Computed values

Within HSE06, a neutral As-site vacancy (V_As) (site 2 of 4) in InAl5P2As4 (Pm, monoclinic) (24-atom simulation cell) is found to have a calculated width of the largest electronic gap close to EF of 0.862 eV and a calculated energy gap between occupied and unoccupied states of 0.000 eV.
Within PBEsol+D3(BJ), a Bi-for-Hg substitution (Bi_Hg) (site 2 of 2) in CuHg2AlS4 (I-4, tetragonal) (1 of 10 replaced) is found to have a calculated width of the largest electronic gap close to EF of 0.523 eV and a calculated energy gap between occupied and unoccupied states of 0.000 eV.
A neutral Cd vacancy (site 1 of 3) in Cd3Zn4O7 (Cm) (28-atom cell) was studied in PBEsol0 (remark: doubtful), where its calculated width of the largest electronic gap close to EF equals 1.225 eV.
Within HSE06, a Ga-for-Si substitution (Ga_Si) (site 3 of 8) in 24R-SiC (3.12% Ga substitution) is found to have a calculated width of the largest electronic gap close to EF of 2.239 eV and a calculated energy gap between occupied and unoccupied states of 0.000 eV. When undoped SiC (24R, R3m) is measured, the band gap is 2.73 eV (indirect, exciton energy gap (exciton binding energy not added), low temperature, optical absorption and luminescence).
Within DD-RSH-CAM, neutral interstitial Ge (Ge_i) in HfTi2GeO8 (Pm, monoclinic) (24-atom simulation cell) is found to have a calculated width of the largest electronic gap close to EF of 4.307 eV and a calculated energy gap between occupied and unoccupied states of 4.307 eV.
A Ta-for-Sn substitution (Ta_Sn) in Sn2TiO4 (P4_2/mbc, tetragonal) (1 of 8 replaced) was studied in r2SCAN+D3(BJ) (remark: doubtful: a missing or small moment may come from starting with too little spin, or none), where its calculated width of the largest electronic gap close to EF equals 0.465 eV and its calculated energy gap between occupied and unoccupied states equals 0.000 eV. Experiment gives Sn2TiO4 (P42/mbc) an optical gap of 1.5 eV (roughly, the onset of the photovoltage, at an unstated temperature, by surface photovoltage spectroscopy, on a powder).
Zn substituting for Al (4-fold site) in CaAl2SiO6 (Cc) (1 in 8) was studied in r2SCAN0, where its calculated width of the largest electronic gap close to EF equals 4.018 eV, its calculated energy gap between occupied and unoccupied states equals 3.290 eV, its total magnetization of the cell equals 1 μ_B and its largest single-site spin moment (m_max) equals 0.770 μ_B.
Within DD-RSH-CAM, B4PAsSb2 (R3m, rhombohedral) is found to have a calculated width of the largest electronic gap close to EF of 1.064 eV and a calculated energy gap between occupied and unoccupied states of 1.064 eV.
Within HSE06, KMgAuSe2 (P2/c, monoclinic) is found to have a calculated width of the largest electronic gap close to EF of 2.976 eV and a calculated energy gap between occupied and unoccupied states of 2.976 eV.
A P-for-O substitution (P_O) (site 1 of 3) in hexagonal perovskite Ba5Ta4O15 (1 of 15 replaced) was studied in r2SCAN (remark: doubtful), where its calculated width of the largest electronic gap close to EF equals 1.097 eV. In experiments on undoped Ba5Ta4O15 (P-3m1), the band gap is 4.5 eV (powder, diffuse reflectance).
Within PBEsol, a Cu-for-Li substitution (Cu_Li) in ferroelectric LiNbO3 (R3c, rhombohedral) (25% Cu substitution) is found to have a calculated width of the largest electronic gap close to EF of 1.283 eV and a calculated energy gap between occupied and unoccupied states of 1.283 eV. When undoped LiNbO3 (R3c) is measured, the optical gap is 3.79 eV.
perovskite LaInO3 was studied in rev-vdW-DF2, where its calculated width of the largest electronic gap close to EF equals 2.876 eV and its calculated energy gap between occupied and unoccupied states equals 2.876 eV.
Within HSE06, Cl substituting for Te in wurtzite MgTe (P63mc) (1 in 18) (remark: doubtful: the k-mesh, or the interpolation on it, may be too coarse) is found to have a calculated width of the largest electronic gap close to EF of 2.524 eV, a total magnetization of the cell of 1 μ_B and a largest single-site spin moment (m_max) of 0.025 μ_B. Experiment gives undoped MgTe (β, wurtzite, P63mc) a band gap of 3.49 eV (direct).
A neutral Se-site vacancy (V_Se) (next to 3 Cd and 1 Hg) in CdHgSSe (Cm, monoclinic) (32-atom simulation cell) was studied in HSE06, where its calculated width of the largest electronic gap close to EF equals 1.427 eV and its calculated energy gap between occupied and unoccupied states equals 1.427 eV.
A neutral Se-site vacancy (V_Se) (site 2 of 2) in a sheet of Zr3Se4Te2 (27-atom simulation cell) was studied in HSE06, where its calculated width of the largest electronic gap close to EF equals 0.836 eV.
Within HSE06, an ultrathin sheet of SnSSe is found to have a calculated width of the largest electronic gap close to EF of 1.638 eV and a calculated energy gap between occupied and unoccupied states of 1.638 eV.
A Co-for-Fe substitution (Co_Fe) in a sheet of YFeF6 (25% Co substitution) was studied in HSE06, where its calculated width of the largest electronic gap close to EF equals 4.024 eV, its calculated energy gap between occupied and unoccupied states equals 4.024 eV, its total magnetization of the cell equals 19 μ_B and its largest single-site spin moment (m_max) equals 4.281 μ_B.
Within HSE06, a neutral S-site vacancy (V_S) (site 1 of 2) in Zn7S2Te5 (R3m, rhombohedral) (42-atom simulation cell) is found to have a calculated width of the largest electronic gap close to EF of 1.733 eV and a calculated energy gap between occupied and unoccupied states of 1.733 eV.
Within r2SCAN, a Zn-for-Ga substitution (Zn_Ga) in hexagonal YGaO3 (P6_3cm, hexagonal) (1 of 6 replaced) is found to have a calculated width of the largest electronic gap close to EF of 3.301 eV and a calculated energy gap between occupied and unoccupied states of 0.409 eV.
SiGe (Amm2, orthorhombic) ((10-10) biaxial strain, ε∥ = +1.5%) was studied in HSE06, where its calculated width of the largest electronic gap close to EF equals 0.856 eV and its calculated energy gap between occupied and unoccupied states equals 0.856 eV. Measurements on Si0.5Ge0.5 (alloy, amorphous) find an optical gap of 1.45 eV (film, hydrogenated a-Si,Ge:H, about 50 at.% Ge, glow discharge, Tauc plot).
A Br-for-I substitution (Br_I) in a sheet of ThNI (12.5% Br substitution) was studied in HSE06, where its calculated width of the largest electronic gap close to EF equals 3.947 eV and its calculated energy gap between occupied and unoccupied states equals 3.947 eV.
A Rh-for-Te substitution (Rh_Te) in hexagonal GaTe (P6_3/mmc, hexagonal) (1 of 16 replaced) was studied in HSE06+D3(BJ), where its calculated width of the largest electronic gap close to EF equals 0.728 eV and its calculated energy gap between occupied and unoccupied states equals 0.000 eV. In experiments on GaTe (P63/mmc), the smallest direct gap is 1.45 eV (film, optical transmission).
A neutral P-site vacancy (V_P) (site 1 of 4) in InGa5P6 (Pmm2, orthorhombic) (24-atom simulation cell) was studied in r2SCAN0, where its calculated width of the largest electronic gap close to EF equals 0.506 eV and its calculated energy gap between occupied and unoccupied states equals 0.000 eV.
gamma-TaNO was studied in r2SCAN, where its calculated width of the largest electronic gap close to EF equals 2.636 eV and its calculated energy gap between occupied and unoccupied states equals 2.636 eV. Experimentally, it has an optical gap of 2.15 eV (roughly, at an unstated temperature).